Simulation summary

When Mg<sub>2</sub>STe (R3m) is calculated with HSE, the computed bandgap is 2.3 eV.
We ran HSE06+D3 on YTeBr (Pmmn) (+1% biaxial strain in the (001) plane) and found that its computed minimum direct band gap is 2.303 eV, its energy difference ΔE with respect to the unstrained lattice is 1.622 meV/atom and its average in-plane stress (σ<sub>xx</sub> + σ<sub>yy</sub>)/2 (tensile > 0) is 0.817 GPa.
We ran GGA-PBEsol on Co<sub>2</sub>PtNi<sub>2</sub> intermetallic (C2/m) and found that its average DOS within approximately ±0.2 eV of the Fermi level is 1.158 states/eV per atom, its spin polarisation of the electronic states near the Fermi level is -69.38 % and its largest single-site spin moment (m<sub>max</sub>) is 1.756 μ_B.
When Ca<sub>2</sub>CoO<sub>3</sub> (calcium cobalt oxide) (P-3m1) is calculated with PET-OMat-S (machine-learned potential), the atomic volume is 13 Å³/atom. As measured, Ca2CoO3 (Cm) has a volume of 19.71 Å³/atom (diffraction).
We ran PET-MAD-S 1.6 (machine-learned potential) on V<sub>2</sub>BC (Amm2) (in the unit cell of Ti<sub>2</sub>BC) and found that its minimum optical phonon frequency ω<sub>min</sub> at the Γ point (imaginary modes negative) is 189.5 cm⁻¹.
We ran HSE on Ba<sub>3</sub>BN<sub>3</sub> (P4/mmm) and found that its atomic volume is 21 Å³/atom.
We ran PET-MAD-S 1.6 (machine-learned potential) on Sc<sub>4</sub>ZnCd<sub>3</sub>Sn<sub>4</sub> intermetallic (Imm2) and found that its θ<sub>D</sub> from the mean sound velocity is 249.9 K.
When ScHfAl (P4/nmm) is calculated with GGA-PBEsol, the atomic volume is 21 Å³/atom.
We ran r²SCAN+D3(BJ) on ScTi<sub>5</sub>W<sub>2</sub>Zn<sub>4</sub> intermetallic (I4/mmm) and found that its magnetic moment per atom is 0.1 μ_B/atom.
We ran r²SCAN+rVV10 on Pb2Sn2Se2STe (Cm) and found that its atomic volume is 29 Å³/atom.
When Mo<sub>2</sub>VS<sub>5</sub>Se (P3m1) is calculated with HSE06+D3(BJ), the magnetic moment per atom is 0.1 μ_B/atom.
We ran PET-OMAD-S (machine-learned potential) on W<sub>5</sub>Mo<sub>4</sub> intermetallic (I4/mmm) (-2% (100) biaxial strain) and found that its energy difference ΔE with respect to the unstrained lattice is 18.16 meV/atom and its average in-plane stress (σ<sub>xx</sub> + σ<sub>yy</sub>)/2 (tensile > 0) is -9.641 GPa.